Calculated properties

Li₃Ga₂AlO₆ [C2/m], (010) facet, slab thickness = 13.0 Å | HSE06@PBE | calculated band-gap energy: 4.43 eV
FeRu₃, (0001)-oriented slab, ca. 8 Å thick, outermost iron exchanged for palladium | DFT-PBE | calculated band-gap energy: 0.00 eV
orthorhombic NiGe [Pnma], (010) facet, slab thickness = 3.4 Å | DFT-PBE | calculated band-gap energy: 0.00 eV
zinc-blende SiGe [F-43m], (110) surface, 4.0 Å film, hydrogen-capped | RPBE | calculated band-gap energy: 2.21 eV [expt.: Si0.5Ge0.5 (alloy, amorphous): optical gap = 1.45 eV (film, hydrogenated a-Si,Ge:H, about 50 at.% Ge, glow discharge, Tauc plot)]
In₂AlPAs₂ [Cm], (010) facet, slab thickness = 8.4 Å | DFT-r2SCAN | calculated band-gap energy: 1.61 eV
GaGeTe [R3̄m], two-dimensional structure, number of layers: 2 | DFT-HSE06 | calculated band-gap energy: 1.15 eV
PtGe₂ [Pnnm] | rSCAN | calculated band-gap energy: 0.00 eV [expt.: band gap = 0 eV (metallic, no gap)]
NaMgF3 [Pnma], (001) surface, 8.0 Å film | HSE06@PBE | calculated band-gap energy: 8.01 eV
beta-GaTe, two-dimensional structure, number of layers: 2 | HSE06@PBE | calculated band-gap energy: 1.31 eV [expt.: GaTe (P63/mmc): smallest direct gap = 1.45 eV (film, optical transmission)]
Ba2ZrSnO6 [P4/mmm] | DFT-r2SCAN | calculated band-gap energy: 3.01 eV [expt.: BaZr0.5Sn0.5O3 (alloy, Pm-3m): band gap = 4.2 eV (UV-vis diffuse reflectance at room temperature)]
bcc K, (110) facet, slab thickness = 7.4 Å | DFT-PBE | calculated band-gap energy: 0.00 eV [expt.: bulk K (Im-3m): band gap = 0 eV (a metal, no gap)]
PAsO₄ [Pnma], two-dimensional structure, number of layers: 2 | DFT (LDA) | calculated band-gap energy: 3.97 eV
TiSn₃S₄Te₂Se₂ [C2/m] | DFT-PBEsol | calculated band-gap energy: 0.00 eV
hcp Al [P6₃/mmc], (101̄0) facet, slab thickness = 14.8 Å | DFT-PBE | calculated band-gap energy: 0.00 eV [expt.: bulk Al (phase not stated): band gap = 0 eV (a metal, no gap)]
PtS [P42/mmc], (101) surface, 12.1 Å film | DFT-r2SCAN | calculated band-gap energy: 0.68 eV [expt.: bulk PtS (P42/mmc): optical gap = 0.8 eV (300 K, direct)]
BiSb₃Te₆ [Cm], two-dimensional structure, number of layers: 2 | r2SCAN+D4 | calculated band-gap energy: 0.57 eV [expt.: bulk BiSb3Te6 (alloy, R-3m): band gap = 0.17 eV (FTIR absorption edge)]